Calculated properties

| Formula | Space group | System | Method | Average volume per atom [Å^3/atom] | measured |
|---|---|---|---|---|---|
| Cs2TaNbO6 | #25 | - | WC | 17.5 | - |
| rock-salt VN | Fm-3m | - | GFN1-xTB (tight binding) | 8.3 | volume 8.77 Å³/atom (diffraction) |
| rosiaite-type strontium metaantimonate | - | (0001) biaxial strain, ε = -2.4% | RPBE | 15.4 | unstrained SrSb2O6 (P-31m): volume 14.35 Å³/atom (294 K, diffraction) |
| Rh2CdSn | #225 | under an applied pressure of 5 GPa | vdW-DF2 | 17.8 | - |
| β-brass (ZnCu) | #221 | - | PET-OMAD-S (machine-learned potential) | 12.3 | volume 12.77 Å³/atom (diffraction) |
| PtNiTe2 | #164 | - | PET-OMat-S (machine-learned potential) | 20.4 | - |
| ScGe2GaTe5 | P3m1 | - | DFT (LDA) | 25.9 | - |
| AuScSTe | #160 | - | DFT-PBE | 27.9 | - |
| Zn2SSe | P-4m2 | +1.5% biaxial strain in the (001) plane | DFT-PBE | 22.1 | - |
| Li2CdMn3O8 | #166 | (11-20) biaxial strain, ε = -1.5% | DFT-PBE | 11.2 | - |
| CdHgBe2S4 | #156 | - | PET-OMat-S (machine-learned potential) | 20.1 | - |
| Ge2N2O | #36 | (001) biaxial strain, ε = +1.6% | PET-OMat-S (machine-learned potential) | 14.7 | unstrained Ge2N2O (Cmc21): volume 13.68 Å³/atom (diffraction) |
| CoNi3 | #194 | - | EAM (force field) | 11.0 | - |
| GaAl2N3 | #186 | - | PET-MAD-S 1.6 (machine-learned potential) | 10.7 | - |
| Cd4HgS5 | #82 | - | Stillinger-Weber (force field) | 24.9 | - |
| Hf2ZrTiO8 | #1 | - | SevenNet-0 (machine-learned potential) | 11.6 | - |
| NaAuRe2O8 | #82 | - | DFT-PBEsol | 13.7 | - |
| magnesium ferrite | #141 | ε_[100] = -2.4%, uniaxial | rigid-ion Morse (force field) | 10.2 | unstrained MgFe2O4 (P4122): volume 9.98 Å³/atom (diffraction) |
| TiCoGe | #189 | - | MACE-MPA-0 (machine-learned potential) | 13.8 | - |
| IrCu | #194 | - | SevenNet-l3i5 (machine-learned potential) | 13.6 | - |
| Zr2Al | #140 | (001) biaxial strain, ε = -0.5% | DFT-r2SCAN | 20.9 | - |
| WNbMo2 | #10 | - | SevenNet-l3i5 (machine-learned potential) | 16.5 | - |
| Ba2LaFeO6 | #225 | - | PET-OMat-S (machine-learned potential) | 15.3 | - |
| ferric vanadate | #71 | - | vdW-DF-C09 | 9.2 | FeVO4 (Cmcm): volume 11.86 Å³/atom (diffraction) |